Computed values

NbMoSeTe3 (P3m1, No. 156) (under biaxial strain of +1.5% in the (0001) plane) was studied in rVV10, where its average volume per atom equals 26.6 A^3/atom. Within PBEsol, TlHF2 (R-3m, No. 166) (+0.5% strain applied along the [0001] axis) is found to have an average volume per atom of 19.3 A^3/atom. Within LDA, intermetallic Rh3Co (Pm-3m, No. 221) is found to have a net spin moment of 0.58 Bohr magnetons per atom. Zr3S2Se4 (P-3m1, No. 164) was studied in r²SCAN+D3(BJ), where its lowest zone-center optical phonon frequency (negative if imaginary) equals 21.32 cm-1. GaAlP2 (gallium aluminum phosphide) (I-42d, No. 122) was studied in BLYP, where its static dielectric constant ε0 equals 11.8. ScAl2B2N5 (Imm2, No. 44) was studied in PBEsol, where its average volume per atom equals 9.0 A^3/atom. Within r2SCAN, γ′-tetracobalt nitride (under biaxial strain of -3% in the (111) plane) is found to have an average volume per atom of 9.9 A^3/atom. SeO2 (selenium(IV) oxide) (P2_12_12_1, No. 19) was studied in LDA, where its average volume per atom equals 13.2 A^3/atom. As measured, SeO2 (P42/mbc) has a volume of 14.65 Å³/atom (173 K, diffraction).